PET-OMAD-S (machine-learned potential) run on HfZrW3Ti3Si8 [Pmm2, orthorhombic] finished: cell volume per atom = 15.3 Å³/atom
RPBE run on rock-salt MgS [Fm-3m], -0.5% uniaxial strain along [001] finished: cell volume per atom = 18.3 Å³/atom [observed: unstrained MgS (Fm-3m): volume 17.61 Å³/atom (diffraction)]
DFT (PBEsol) run on WTiCN [P2/m, monoclinic] finished: cell volume per atom = 9.8 Å³/atom
DFT (PBE) run on ZrNb2N3 [P-3m1, trigonal] finished: cell volume per atom = 11.2 Å³/atom
SevenNet-l3i5 (machine-learned potential) run on HfCrN2 [P4/mmm] finished: cell volume per atom = 10.6 Å³/atom
DFT (PBE) run on ScBP2 [Cm, monoclinic] finished: cell volume per atom = 15.9 Å³/atom
r²SCAN+D3(BJ)-ATM run on Th2Tl [I4/mcm] finished: cell volume per atom = 30.8 Å³/atom
PET-OMAD-S (machine-learned potential) run on NbWO4 [Cmmm, orthorhombic], +0.75% uniaxial strain along [001] finished: cell volume per atom = 11.4 Å³/atom
EAM (force field) run on Ti2WAl5 [Pmm2, orthorhombic], -2% biaxial strain in the (001) plane finished: cell volume per atom = 16.9 Å³/atom
PET-OMat-S (machine-learned potential) run on MnFeCo2Ni4 [C2/m], -1.2% uniaxial strain along [001] finished: cell volume per atom = 11.1 Å³/atom
PET-OMAD-S (machine-learned potential) run on BC8 germanium finished: cell volume per atom = 20.9 Å³/atom [observed: Ge (Fd-3m): volume 22.63 Å³/atom (diffraction)]
PBE+U run on BaPr3Ni2O8 [Amm2, orthorhombic] finished: cell volume per atom = 13.6 Å³/atom
DFT (r2SCAN) run on NbP (niobium phosphide) [I41md, tetragonal] finished: cell volume per atom = 16.1 Å³/atom
PBE+D3(BJ) run on ZrSnS3Se [P3m1, trigonal], +0.75% uniaxial strain along [1-100] finished: cell volume per atom = 22.8 Å³/atom
PBE+D3(BJ) run on W3MoSe3Te5 [Pm, monoclinic] finished: cell volume per atom = 22.9 Å³/atom
PET-OMat-S (machine-learned potential) run on RhCu3 [Cmme, orthorhombic] finished: cell volume per atom = 12.7 Å³/atom
MACE-MPA-0 (machine-learned potential) run on LiZnF3 [Cmcm], at 4 GPa finished: cell volume per atom = 10.2 Å³/atom
DFT (PBEsol) run on Be2Ta3 [P4/mbm, tetragonal] finished: cell volume per atom = 13.8 Å³/atom
GFN1-xTB (tight binding) run on Ag (silver) [Fm-3m, cubic] finished: cell volume per atom = 18.9 Å³/atom [observed: volume 16.87 Å³/atom (diffraction)]
PBEsol+D3 run on trigonal tellurium [P3121, trigonal], +0.75% biaxial strain in the (0001) plane finished: cell volume per atom = 31.9 Å³/atom [observed: unstrained Te (P3121): volume 33.99 Å³/atom (diffraction)]
DFT (r2SCAN) run on ordered Ge0.5Si0.5O2 [Ima2, orthorhombic] finished: cell volume per atom = 20.3 Å³/atom
DFT-LDA run on CaSn3Se2S2 [P4/mmm] finished: cell volume per atom = 24.2 Å³/atom
PBE+D3(BJ) run on TiMo2S3Se3 [P3m1] finished: cell volume per atom = 18.6 Å³/atom
DFT-LDA run on rutile magnesium fluoride [P42/mnm, tetragonal] finished: cell volume per atom = 10.7 Å³/atom [observed: volume 10.88 Å³/atom (diffraction)]